Computed values

Task: estimate the PET-OMat-S (machine-learned potential) result for trigonal BAl2As2Sb in P3m1.
Answer: shear modulus (VRH average) 32.18 GPa, aggregate Young's modulus Y (VRH) 82.96 GPa, C11 95.46 GPa, C12 41.85 GPa, C13 43.78 GPa and C33 153.3 GPa

Task: estimate the SCAN result for trigonal Cu2InGaO4 in P-3m1.
Answer: theoretical bandgap 0.5 eV

Task: estimate the LDA result for rhombohedral Co3InO6 in R3 (remark: doubtful: it includes the strain energy of another functional's geometry).
Answer: ΔEf -1.4 eV/atom

Q: What does PBE give for Li8PbO6 in R-3 (+1.6% uniaxial strain along [0001]) (remark: doubtful)?
A: The hole conductivity effective mass (directional harmonic mean) is 1.563 m_0.

Task: estimate the r2SCAN result for tetragonal SrRu2GeO6 in P4/mmm (at a pressure of 2 GPa) (remark: doubtful).
Answer: net magnetization 0.4 Bohr magnetons per atom

Task: estimate the HSE06 result for trigonal Zn4S3O in P3m1 (under biaxial strain of +2% in the (0001) plane, other dimensions fixed) (remark: doubtful: it includes the strain energy of another functional's geometry).
Answer: total energy per atom referenced to zero strain -5.433 meV/atom

Q: What does HSE06@PBE give for monoclinic rubidium fluorosulfite in P21/m (biaxially strained by -1% in the (001) plane)?
A: The theoretical bandgap is 5.7 eV.

Q: What does LDA give for hexagonal NbMo2VS8 in P-6m2 (remark: doubtful: it includes the strain energy of another functional's geometry)?
A: The ΔEf is -1.3 eV/atom.

Task: estimate the PBE result for tetragonal InBN2 in I-42d.
Answer: effective mass of electrons 0.30 m_0

Q: What does r2SCAN give for V2ReO6 in P42/mnm?
A: The maximum local spin moment is 1.780 μ_B.

Task: estimate the PET-MAD-S 1.6 (machine-learned potential) result for trigonal InGaN2 in P3m1.
Answer: V/N 13 A^3/atom

Task: estimate the r2SCAN result for an isolated sheet of Al2SeS (+2% in-plane biaxial strain).
Answer: electron affinity χ 3.9 eV

Task: estimate the PBEsol result for rhombohedral ScInN2 in R-3m (biaxially strained by -1.2% in the (0001) plane).
Answer: lowest optical phonon frequency at Γ (imaginary shown as negative) 137.0 cm-1

Q: What does PBEsol give for rhombohedral MgCdS2 in R-3m?
A: The static εr is 21.

Task: estimate the PBE result for rhombohedral Na2TaNbO6 in R3 (remark: doubtful).
Answer: hole conductivity effective mass (directional harmonic mean) 5.060 m_0

Q: What does PBEsol give for hexagonal NbCu in P-6m2?
A: The ΔEf is 0.2 eV/atom.

Task: estimate the WC result for rhombohedral BFO in R3c (at a pressure of 5 GPa).
Answer: maximum local spin moment 3.576 μ_B
In the lab, BiFeO3 (rhombohedrally distorted perovskite, R3c) at ambient pressure shows an ordered moment of 4.11 μB (single crystal, for Fe).

Task: estimate the PBEsol result for NiCu in Cmmm (remark: doubtful).
Answer: average DOS within approximately ±0.2 eV of the Fermi level 0.870 states/eV per atom

Q: What does SCAN give for Ni7Si4 in P-6m2 (+3% biaxial strain in the (0001) plane)?
A: The average DOS within approximately ±0.4 eV of the Fermi level is 0.495 states/eV per atom.

Task: estimate the PBEsol result for trigonal GeSi3 in P3m1 (biaxially strained by +2.4% in the (0001) plane).
Answer: V/N 21 A^3/atom

Q: What does r2SCAN give for cubic antiperovskite Ni3GaN (lattice parameters set to Mn3GaN values)?
A: The net magnetization is 0.0 Bohr magnetons per atom.

Q: What does PBEsol give for Na6CS in P-6m2?
A: The cell parameter a is 4.772 Å, the c-axis lattice parameter is 8.553 Å, the volumetric mass density is 1.792 g/cm^3 and the average nearest-neighbor distance is 2.640 Å.

Task: estimate the PBE result for tetragonal Ba2TiTaO6 in P4/mmm (biaxially strained by -2% in the (100) plane).
Answer: V/N 13 A^3/atom

Task: estimate the PBEsol result for cubic BZO in Pm-3m (biaxially strained by +2% in the (111) plane).
Answer: V/N 15 A^3/atom
Measurements on unstrained BaZrO3 (Pm-3m) find a volume of 14.73 Å³/atom (diffraction).